Within DFT (PBEsol), Cs4HITe (No. 107) is found to have an average volume per atom of 45 Å3/atom.
Ni4W (No. 166) was studied in DFT (PBEsol), where its average volume per atom equals 12 Å3/atom. In experiments on Ni4W (I4/m), the volume is 11.67 Å³/atom (diffraction).
Within HSE06+D3, BrCl2Ga (No. 12) (at 6 GPa) is found to have an average volume per atom of 24 Å3/atom.
Hf2S6Zr (No. 8) (-1% uniaxial strain along [100]) was studied in HSE06 hybrid DFT, where its average volume per atom equals 23 Å3/atom.
Cs2LiSb (No. 216) was studied in MACE-MPA-0+D3(BJ) (machine-learned potential), where its average volume per atom equals 37 Å3/atom.
Au3NbSe3Te (No. 160) was studied in r2SCAN meta-GGA, where its average volume per atom equals 29 Å3/atom.
GeKMg3P4Rb (No. 3) (+2.4% uniaxial strain along [001]) was studied in DFT (PBEsol), where its average volume per atom equals 25 Å3/atom.
Within r²SCAN+SOC, RhTi4 (No. 166) is found to have an average volume per atom of 16 Å3/atom.